Task: estimate the PET-OMat-S (machine-learned potential) result for CdSeO3 [Pnma].
Answer: volume 12.3 Å³ per atom
In experiments on CdSeO3 (Pnma), the volume is 13.43 Å³/atom (298 K, diffraction).

Q: What does r2SCAN meta-GGA give for MoSTe3W [#156] (remark: doubtful: it includes the strain energy of another functional's geometry)?
A: The energy of formation is -0.33 eV per atom.

Q: What does MACE-MPA-0+D3(BJ) (machine-learned potential) give for Cu2InGaO4 [P-3m1] (-1.2% biaxial strain in the (0001) plane)?
A: The volume is 12.4 Å³ per atom.

Q: What does PBEsol+D3 give for pyrite-type O2Sn [#205] (at 8 gigapascals)?
A: The theoretical band gap is 0.79 eV.
Experimentally, O2Sn (P42/mnm) at ambient pressure has a band gap of 3.5 eV (approximate).

Task: estimate the DFT (PBE) result for GeSi2O6 [C2].
Answer: density 3.038 g/cm³, mean distance to the nearest neighbour 1.645 Å, lattice constant a 8.807 Å, lattice constant b 5.005 Å, lattice constant c 5.576 Å and β of the conventional cell 90.69 °

Task: estimate the DFT (PBEsol) result for CaGa2S4 [#66].
Answer: longest distance from Ca to its first shell of neighbours 3.008 Å

Q: What does MACE-MPA-0 (machine-learned potential) give for MgZnSnO4 [Pmma]?
A: The shear modulus (Hill average) is 54.45 GPa, the Young's modulus (Hill average) is 144.0 GPa, the Poisson's ratio (Hill average) is 0.323, the longitudinal speed of sound in a polycrystal is 6.222 km/s, the transverse speed of sound in a polycrystal is 3.184 km/s and the elastic Debye temperature is 463.5 K.

Q: What does DFT (PBEsol) give for CoS2 [#205]?
A: The density of states within about 0.4 eV of the Fermi level is 0.619 states/eV per atom, the spin polarisation near the Fermi level is 14.13 % and the largest spin moment on one atom is 0.709 μB.
When it is measured, the ordered moment is 0.9 μB (pyrite, for Co, 2 K).

Task: estimate the DFT-LDA result for BeCuP [#129].
Answer: density of states within about 0.2 eV of the Fermi level 0.166 states/eV per atom

Q: What does DFT (PBE) give for zircon-type ScPO4 [I41/amd] (+2% biaxial strain in the (001) plane) (remark: without LO-TO splitting)?
A: The top optical phonon is 1018 cm⁻¹.

Q: What does PET-OMat-S (machine-learned potential) give for NbRu2Ti [#123]?
A: The elastic constant C44 is 83.44 GPa, the Poisson's ratio (Hill average) is 0.334, the longitudinal speed of sound in a polycrystal is 5.911 km/s, the transverse speed of sound in a polycrystal is 2.949 km/s and the elastic Debye temperature is 396.6 K.

Q: What does DFT (PBEsol) give for LiO3Zn2 [#15] (remark: doubtful)?
A: The density of states within about 0.4 eV of the Fermi level is 0.581 states/eV per atom.

Q: What does PET-OMat-S (machine-learned potential) give for CN2Ta2Ti [#187]?
A: The bulk modulus is 283 GPa.

Task: estimate the rev-vdW-DF2 result for MnPb [P213].
Answer: energy of formation 0.55 eV per atom

Task: estimate the r2SCAN meta-GGA result for AlCo [#221] (keeping the RuAl lattice).
Answer: bulk modulus 59 GPa
Experiment gives unstrained AlCo (CsCl type, Pm-3m) a bulk modulus of 162 GPa.

Q: What does r2SCAN meta-GGA give for AlGaMg3O6 [#160] (uniaxially strained by +1.5% along [0001], zero transverse strain)?
A: The mean electron mass is 0.36 electron masses.